DFT results

Calculations on CdSnO2 (P4/nmm) with r²SCAN+rVV10 yield a theoretical smallest direct gap of 1.306 eV.
Calculations on Mg$_{2}$SnSiO$_{6}$ (R3, no. 146) (-1.5% biaxial strain in the (0001) plane) with r2SCAN meta-GGA (remark: doubtful) yield a harmonic average of the effective mass of holes over crystal directions of 2.023 m₀.
With GGA-PBE, we obtain for Cr$_{4}$Os$_{2}$B (Fd-3m, no. 227) a magnetization M of 0.00 μB per atom.
Calculations on Li$_{4}$Fe$_{3}$CoO$_{8}$ (R-3m, no. 166) with DFT-LDA yield a theoretical E$_{g}$ of 0.00 eV.
With GGA-PBEsol, we obtain for AlInAsSb (Pmm2, no. 25) a theoretical E$_{g}$ of 0.18 eV.
Calculations on MgGeSn$_{2}$N$_{4}$ (C2, no. 5) (+4.5% shear strain between [001] and [010]) with HSE06@PBE yield a theoretical smallest direct gap of 1.524 eV.
Calculations on BaCdCr4O8 (Imm2) with r2SCAN meta-GGA yield a magnetization M of 0.86 μB per atom.
With LAK, we obtain for HgPbSTe (R3m, no. 160) (remark: doubtful: the gap is so narrow that the bands may be crossed or inverted) a theoretical smallest direct gap of 0.371 eV.
Calculations on Ti$_{4}$S$_{2}$Se$_{3}$Te$_{3}$ (P3m1, no. 156) with r²SCAN+D3(BJ) yield a density of states N(E) averaged over approximately E$_{F}$ ± 0.4 eV of 0.339 states/eV per atom.
Calculations on HfZrTi$_{4}$N$_{6}$ (C2/m, no. 12) with r2SCAN meta-GGA yield a volume per atom of 10.3 Å^3/atom.
With HSE06@PBE, we obtain for Hf$_{5}$S$_{2}$Se$_{8}$ (P-3m1, no. 164) (P-3m1 order with 20% unlike pairs) a theoretical smallest direct gap of 2.140 eV.
Calculations on LaVS$_{4}$ (P2/m, no. 10) with rVV10 yield a density of states N(E) averaged over approximately E$_{F}$ ± 0.2 eV of 0.639 states/eV per atom, a spin polarization near the Fermi level of 87.08 % and a maximum site-projected spin moment of 1.449 μ_B.
Calculations on GeSe2 (P-3m1) with DFT-LDA yield an incompressibility of 38 GPa.
With GGA-PBEsol, we obtain for Fe$_{3}$Sn (P6$_{3}$/mmc, no. 194) (spins alternating (0001) planes) a magnetization M of 0.00 μB per atom. In the lab, Fe3Sn (P63/mmc) shows a saturation moment per atom of 1.7 μB (single crystal, 2 K, SQUID magnetometry).
With r2SCAN meta-GGA, we obtain for HfW$_{2}$Ti$_{5}$C$_{8}$ (C2/m, no. 12) (+2.25% shear strain between [010] and [001]) a density of states N(E) averaged over approximately E$_{F}$ ± 0.4 eV of 0.247 states/eV per atom, a strain-induced change in total energy of 3.637 meV/atom and a shear stress component of 4.932 GPa.
With GGA-PBEsol, we obtain for AlIn3As4 (P-43m) (remark: without LO-TO splitting) a top zone-centre optical mode of 325 cm^-1.
Calculations on Sn$_{3}$Ge$_{5}$ (P3m1, no. 156) with GGA-PBEsol yield an E$_{f}$ of 0.08 eV atom⁻¹.
With r²SCAN+D3(BJ), we obtain for HfZr2TiSe8 (P2/m) (+1% biaxial strain in the (100) plane) a longest Zr–X distance (X = first-shell neighbor) of 2.705 angstrom and a (100) out-of-plane strain of -0.483 %.
Calculations on Li$_{2}$GaAlO$_{4}$ (C2/m, no. 12) (+3% biaxial strain in the (001) plane, other dimensions held) with GGA-PBE yield a strain-induced change in total energy of 13.42 meV/atom and a mean in-plane stress (negative in compression) of 7.962 GPa.
Calculations on NaLiTi$_{4}$O$_{6}$ (P-3m1, no. 164) with r2SCAN meta-GGA yield a density of states N(E) averaged over approximately E$_{F}$ ± 0.4 eV of 0.334 states/eV per atom.
With GGA-PBEsol, we obtain for Na2HCl (R-3m) (+3% biaxial strain in the (0001) plane) a lowest Γ-point phonon frequency excluding acoustic modes (imaginary reported as negative) of 123.8 cm^-1, a mean high-frequency relative permittivity of 2.839, an isotropically averaged refractive index n(λ → ∞) of 1.685 and an optical birefringence (extraordinary minus ordinary) of -0.042.
Calculations on RhCo (R-3m) with rSCAN yield a magnetization M of 1.36 μB per atom.
Calculations on GaInO$_{3}$ (R32, no. 155) with LAK yield a theoretical smallest direct gap of 2.807 eV. Experiment gives GaInO3 (β-Ga2O3 type, C2/m) a band gap of 3.3 eV (approximate).
With PBE+D3(BJ), we obtain for HfSnS$_{2}$Te$_{2}$ (P3m1, no. 156) an E$_{f}$ of -0.73 eV atom⁻¹.
Calculations on TiS$_{2}$ (titanium disulphide) (P-3m1, no. 164) (+1.5% biaxial strain in the (0001) plane) with PBE+D3(BJ) (remark: without LO-TO splitting) yield a top zone-centre optical mode of 369 cm^-1.
Calculations on BaNaP$_{6}$ (Cm, no. 8) (+3.38% shear strain between [001] and [010]) with r2SCAN meta-GGA yield a density of states N(E) averaged over approximately E$_{F}$ ± 0.2 eV of 0.184 states/eV per atom, a strain-induced change in total energy of 0.912 meV/atom and a shear stress component of 0.343 GPa.
Calculations on Ti$_{3}$NbC$_{4}$ (P-43m, no. 215) (-1% uniaxial strain along [110]) with DFT-LDA yield a density of states N(E) averaged over approximately E$_{F}$ ± 0.2 eV of 0.408 states/eV per atom, a strain-induced change in total energy of 0.596 meV/atom and a stress along the uniaxial loading direction (positive for tension) of -1.535 GPa.
With DFT-LDA, we obtain for L12 Ni$_{3}$Fe (Pm-3m, no. 221) (-4.5% biaxial strain in the (001) plane) a DOS at the Fermi level of 0.786 states/eV per atom, an average Fermi velocity of 3.024 10⁵ m/s, a spin polarization near the Fermi level of -59.73 % and a maximum site-projected spin moment of 2.752 μ_B. In the lab, unstrained Ni3Fe (Pm-3m) shows an ordered moment of 3 μB (for Fe, ordered alloy, approximate value, neutron scattering).
Calculations on Ca$_{3}$PbF$_{8}$ (P4/mmm, no. 123) with r2SCAN meta-GGA yield an E$_{f}$ of -3.81 eV atom⁻¹.
Calculations on HfVNb$_{2}$N$_{4}$ (P2/m, no. 10) (-1.6% biaxial strain in the (100) plane) with r2SCAN meta-GGA yield a density of states N(E) averaged over approximately E$_{F}$ ± 0.2 eV of 0.560 states/eV per atom, a strain-induced change in total energy of 7.587 meV/atom and a mean in-plane stress (negative in compression) of -6.869 GPa.
Calculations on Zr$_{4}$AlN$_{3}$ (P6$_{3}$/mmc, no. 194) with MACE-MPA-0 (machine-learned potential) yield a Voigt–Reuss–Hill shear modulus of 95.76 GPa, an E$_{VRH}$ of 242.8 GPa, a stiffness matrix element C11 of 298.4 GPa, a stiffness matrix element C12 of 106.2 GPa, a stiffness matrix element C13 of 125.7 GPa and a stiffness matrix element C33 of 258.6 GPa.
With MS2, we obtain for Pt$_{2}$GeSi (Pmm2, no. 25) (on the lattice of Ni2GeSi) a theoretical E$_{g}$ of 0.00 eV.